1. palladium: r²SCAN net magnetic moment μ 0.42 μB/atom
2. filled skutterudite CeFe4P12 (space group Im-3): optB88-vdW net magnetic moment μ 0.00 μB/atom
3. CeIr2 (space group Fd-3m, No. 227): SCAN net magnetic moment μ 0.15 μB/atom
4. infinite-layer LaNiO2: r2SCAN+rVV10 (remark: in its own antiferromagnetic order) net magnetic moment μ 0.00 μB/atom
5. haydeeite (Cu3Mg(OH)6Cl2): BLYP (remark: in its own antiferromagnetic order) net magnetic moment μ 0.00 μB/atom
6. Gd5Si3 (space group P63/mcm, No. 193): revPBE+D3 net magnetic moment μ 4.71 μB/atom
7. Fe2Ge3 (space group P-4c2, No. 116): PBE0 net magnetic moment μ 0.00 μB/atom
8. Y2C electride (space group R-3m): HSE net magnetic moment μ 0.06 μB/atom
9. AlB2-type uranium diboride: PBE0 (remark: in its own antiferromagnetic order) net magnetic moment μ 0.00 μB/atom
10. molybdenum oxide dichloride (space group C2/m, No. 12): BLYP (remark: it relaxed far from the starting structure) net magnetic moment μ 0.00 μB/atom
11. chromium gallium carbide (space group P63/mmc, No. 194): optB88-vdW (remark: in its own antiferromagnetic order) net magnetic moment μ 0.00 μB/atom
12. NaCl-type cerium(III) nitride: PBE0 net magnetic moment μ 0.50 μB/atom
13. Cr23C6 (space group Fm-3m): revPBE net magnetic moment μ 0.00 μB/atom
14. cubic Laves phase HfZn2: MS2 net magnetic moment μ 0.23 μB/atom
15. cobalt thiophosphate (space group C2/m, No. 12): BEEF-vdW (remark: in its own antiferromagnetic order) net magnetic moment μ 0.00 μB/atom
16. tetragonal dimanganese boride (space group I4/mcm, No. 140): r²SCAN net magnetic moment μ 0.02 μB/atom
17. Ti5Ge3 (space group P63/mcm, No. 193): SCAN net magnetic moment μ 0.00 μB/atom
18. K3GdF6 (space group P21/c, No. 14): RPBE net magnetic moment μ 0.70 μB/atom
19. Heusler Ni2VSn (space group Fm-3m, No. 225): GGA-PBEsol (remark: in its own antiferromagnetic order) net magnetic moment μ 0.00 μB/atom
20. rhombohedral chromic bromide: vdW-DF2 net magnetic moment μ 0.75 μB/atom; vs observed: saturation moment per atom = 0.769 μB (rhombohedral layered, single crystal, 2 K, SQUID magnetometry)
21. Gd2CuO4 (space group I4/mmm): r2SCAN0 (remark: in its own antiferromagnetic order) net magnetic moment μ 0.00 μB/atom
22. WAl4 (space group Cm, No. 8): vdW-DF2 net magnetic moment μ 0.00 μB/atom
23. manganese tetraboride (space group P21/c, No. 14): RPBE net magnetic moment μ 0.00 μB/atom
24. layered perovskite SRO214 (space group I4/mmm, No. 139): LAK net magnetic moment μ 0.29 μB/atom
25. monoclinic chromous sulfide: revPBE+D3 (remark: D3 may have made this false; in its own antiferromagnetic order) net magnetic moment μ 0.00 μB/atom
26. Tl2CeP2S7 (space group P21/c, No. 14): r²SCAN net magnetic moment μ 0.08 μB/atom
27. Fe3P (space group I-4): AM05 net magnetic moment μ 1.29 μB/atom; vs observed: saturation moment per atom = 1.381 μB (magnetization extrapolated to infinite field and 0 K)
28. filled skutterudite CaFe4Sb12: r2SCAN+D4 (remark: in its own antiferromagnetic order) net magnetic moment μ 0.00 μB/atom
29. gadolinium(III) nitride (space group Fm-3m, No. 225): BEEF-vdW net magnetic moment μ 3.50 μB/atom; vs observed: saturation moment per atom = 3.3 μB (0 K)
30. CeTe3 (space group Cmcm): revPBE (remark: it relaxed far from the starting structure; in its own antiferromagnetic order) net magnetic moment μ 0.00 μB/atom
31. ScMn2 Laves phase: revPBE+D3 (remark: in its own antiferromagnetic order) net magnetic moment μ 0.00 μB/atom
32. wolframite nickel tungsten oxide: PBE0 (remark: in its own antiferromagnetic order) net magnetic moment μ 0.00 μB/atom